First-principles data

crystal; symmetry; system; lab value; method; remark; result
Fe3Ge2; R-3m; spins up-up-down; -; DFT (PBEsol); doubtful; "largest atomic spin magnetic moment 1.681 μ_B; energy relative to the FM-initialized state 189.2 meV per Fe atom; spin polarisation of the electronic states near the Fermi level 6.28 %"
RbAuTeSe₂; C2/c; -; -; HSE06 hybrid DFT; -; average electron effective mass 0.27 m0
CdZn3GeO6; R3m; -; -; GW (G₀W₀@HSE06); -; computed band-gap energy 1.63 eV
Zr3IrCoNiAl3; P-6; -; -; SevenNet-0 (machine-learned potential); -; bulk modulus B 130 GPa
TlIrCrO₆; P312; -; -; SevenNet-0 (machine-learned potential); without LO-TO splitting; maximum zone-center phonon frequency (no LO-TO splitting) 591 cm-1
VTiNbS6; R3; on the lattice of VHfNbS6; -; TASK; -; magnetic moment 0.22 Bohr magnetons per atom
CsReCl₆; R3̄m; at 1 GPa; -; r2SCAN meta-GGA; -; volume per atom 29.0 Å3/atom
ScNiBi2; P4/nmm; at 0.5 GPa; -; DFT-LDA; -; electronic density of states near the Fermi level (within about 0.2 eV) 0.636 states/eV per atom
La₂SnO; P4/nmm; -; -; DFT (PBEsol); -; "lattice parameter a 4.711 Å; lattice constant c 9.234 Å; crystallographic density Dx 6.686 g cm⁻³; ⟨dNN⟩ 2.634 Å"
C₈H₆Se₂; P2₁/c; -; -; rVV10; -; directionally averaged hole effective mass (harmonic mean) 2.334 m0
Zr₂ReTe₆; C2/m; -; -; HSE06 hybrid DFT; doubtful: it includes the strain energy of another functional's geometry; formation enthalpy -0.62 eV atom⁻¹
Na₃PS₄; Pmn2₁; on the lattice of Na3PSe4; -; HSE06 hybrid DFT; -; "⟨dNN⟩ 2.353 Å; first-shell ⟨d⟩ at the S site 2.058 Å"
Pt₇Pd₂; P6̄2m; -; -; PBEsol+DMFT; -; "largest lasting magnetic moment of any d shell in the paramagnetic regime 0.091 μ_B; largest instantaneous d-shell magnetic moment 0.795 μ_B; mass enhancement factor 1.033"
SiSn; I-4; -0.8% biaxial strain in the (001) plane; -; HSE06 hybrid DFT; -; volume per atom 26.5 Å3/atom
PtSi₄; Ccce; at 5 GPa; -; HSE06 hybrid DFT; -; computed band-gap energy 0.00 eV
WS₃; Pbcn; at 0.5 GPa; -; r2SCAN+D3(BJ); -; volume per atom 23.5 Å3/atom
RuN₄; P1̄; -; -; PBEsol+DMFT; -; "largest lasting magnetic moment of any d shell in the paramagnetic regime 0.110 μ_B; largest instantaneous d-shell magnetic moment 1.271 μ_B; mass enhancement factor 1.137"
YbPt5; P6/mmm; -; -; r2SCAN meta-GGA; -; "lattice parameter a 5.318 Å; lattice constant c 4.392 Å; crystallographic density Dx 17.73 g cm⁻³; ⟨dNN⟩ 2.734 Å; smallest first-neighbour distance of platinum 2.659 Å; largest Pt–ligand distance in the first coordination shell 2.679 Å"
Ir₄CoAl₅; P4/mmm; -; -; SevenNet-0 (machine-learned potential); without LO-TO splitting; maximum zone-center phonon frequency (no LO-TO splitting) 391 cm-1
HfInS₂; R3̄m; -; -; DFT (PBEsol); -; "electronic density of states near the Fermi level (within about 0.2 eV) 0.398 states/eV per atom; mean carrier speed at the Fermi energy 6.229 10⁵ m/s"
Ba₁₀N₄SeS₃; P1; -; -; SCAN; -; average electron effective mass 0.39 m0
C₂H₆N₁₀S₂; P1̄; at 1.5 GPa; -; HSE06+D3(BJ); without LO-TO splitting; maximum zone-center phonon frequency (no LO-TO splitting) 3112 cm-1
Sr₃AsClBr₂; P4/mmm; -; -; DFT-LDA; doubtful: it includes the strain energy of another functional's geometry; formation enthalpy -2.08 eV atom⁻¹
MnNi₆Zn; P6̄m2; -; -; DFT (PBEsol); -; volume per atom 10.9 Å3/atom
Al6Te7Se; Pm; -; -; vdW-DF-cx; doubtful: the average over energy may be far from the value at the Fermi level itself, and can even change the other way; electronic density of states near the Fermi level (within about 0.4 eV) 0.189 states/eV per atom
ZnS; P3m1; -; ZnS (phase not stated): electron mass = 0.28 m_e (300 K); DFT (PBEsol); -; average electron effective mass 0.17 m0
PbZnOTe; P6₃mc; -; -; evGW0@PBEsol; -; computed Eg (direct) 2.510 eV
In4GaPSb4; R3m; -; -; PET-OMat-S (machine-learned potential); -; volume per atom 33.4 Å3/atom
Cd2Al2SiGeO8F2; C2; -; -; DFT (PBEsol); -; bulk modulus B 133 GPa
Ru₃Co₂Rh₃; Pmm2; -; -; PBEsol+DMFT; -; "largest lasting magnetic moment of any d shell in the paramagnetic regime 0.659 μ_B; largest instantaneous d-shell magnetic moment 1.640 μ_B; mass enhancement factor 1.553"
δ-AuSn; P6₃/mmc; -0.75% uniaxial strain along [0001]; unstrained AuSn (P63/mmc): volume = 22.35 Å³/atom (diffraction); LAK; -; volume per atom 24.8 Å3/atom
SrLa₃Mg₄; I4/mmm; -; -; v2-sregTM; -; electronic density of states near the Fermi level (within about 0.4 eV) 1.063 states/eV per atom